| formula | space group | system | functional | result | experiment |
|---|---|---|---|---|---|
| Ba8As4OH2 | I4/mmm | - | GGA-PBEsol | elastic modulus C13 19.28 GPa; elastic modulus C33 83.00 GPa; elastic modulus C44 13.57 GPa; Poisson's ratio from the Hill-averaged bulk and shear moduli 0.283; aggregate compressional wave velocity VP 3.550 km s⁻¹; polycrystalline transverse sound velocity 1.953 km s⁻¹ | - |
| H₃Cu₂O₃Cl | #166 | +0.8% biaxial strain in the (10-10) plane | GGA-PBEsol | DOS within ~0.4 eV of EF 0.415 states/eV per atom; elastic strain energy 0.265 meV atom⁻¹; average in-plane stress (tensile positive) 0.732 GPa | - |
| cubic perovskite caesium lead fluoride | - | +1% biaxial strain in the (001) plane | WC | atomic volume 23 A^3/atom | unstrained CsPbF3 (Pm-3m): volume = 22.12 Å³/atom (diffraction) |
| L10 CuNi | - | - | GGA-PBEsol | formation energy per atom 0.1 eV atom⁻¹ | - |
| ordered TiSi₀.₅Ge₀.₅ | #10 | - | GGA-PBE | atomic volume 15 A^3/atom | - |
| Ga₄N₃As | #25 | +2.25% shear strain between [010] and [100] | PBEsol+D3 | DOS within ~0.2 eV of EF 0.087 states/eV per atom | - |
| PbC₁₁ | #187 | - | r²SCAN+rVV10 | DOS within ~0.4 eV of EF 0.094 states/eV per atom | - |
| Al₂Mg | #227 | +1.5% biaxial strain in the (001) plane | SCAN | atomic volume 19 A^3/atom | - |